At the PBEsol level, the Hf-W compound HfW (space group Fd-3m) shows an a of 6.571 Å, a volumetric mass density of 16.97 g/cc and an average nearest-neighbor distance of 2.845 Å.
At the r2SCAN level, SrInGe (strontium indium germanide) (space group C2/m) shows an a of 11.63 Å, a b of 4.412 Å, a lattice parameter c of 7.688 Å, a volumetric mass density of 5.600 g/cc, an average nearest-neighbor distance of 2.921 Å and an interaxial angle β in the conventional cell of 124.2 °.
At the r2SCAN level, InAl3P3Bi (space group P3m1) shows an a of 4.083 Å, a lattice parameter c of 13.51 Å, a volumetric mass density of 4.237 g/cc, an average nearest-neighbor distance of 2.447 Å, a shortest bond length from Bi to its first coordination sphere of 2.626 Å and a largest Bi–ligand distance in the first coordination shell of 2.723 Å.
At the r2SCAN level, Al5As4Sb (space group I-4) (+1.6% uniaxial strain along [001]) shows an a of 9.084 Å, a lattice parameter c of 5.870 Å, a volumetric mass density of 3.815 g/cc, an average nearest-neighbor distance of 2.484 Å, a shortest bond length from As to its first coordination sphere of 2.465 Å and a largest As–ligand distance in the first coordination shell of 2.479 Å.
At the HSE06 level, LaFeF6 (space group Fm-3m) shows an a of 8.533 Å, a volumetric mass density of 3.301 g/cc, an average nearest-neighbor distance of 1.985 Å, a shortest bond length from Fe to its first coordination sphere of 1.936 Å and a largest Fe–ligand distance in the first coordination shell of 1.936 Å.
At the r2SCAN level, the La-Ag-Al compound LaAg3Al2 (space group P6/mmm) shows an a of 5.776 Å, a lattice parameter c of 4.212 Å, a volumetric mass density of 7.049 g/cc, an average nearest-neighbor distance of 2.794 Å and an average distance between Ag and its 8 nearest neighbours of 2.787 Å. In experiments on it, a = 5.565, c = 4.521 Å (diffraction).
At the r2SCAN level, the Pt-Cu-Zn compound Pt2CuZn (space group Pmmm) shows an a of 2.815 Å, a b of 3.485 Å, a lattice parameter c of 5.624 Å, a volumetric mass density of 15.62 g/cc and an average nearest-neighbor distance of 2.642 Å.
According to HSE06, LuTaSe4 (lutetium tantalum selenide) (space group P2/c) (uniaxially strained by -2% along [010]) has an a of 6.511 Å, a b of 6.803 Å, a lattice parameter c of 6.781 Å, a volumetric mass density of 7.649 g/cc, an average nearest-neighbor distance of 2.563 Å and a shortest bond length from Lu to its first coordination sphere of 2.852 Å.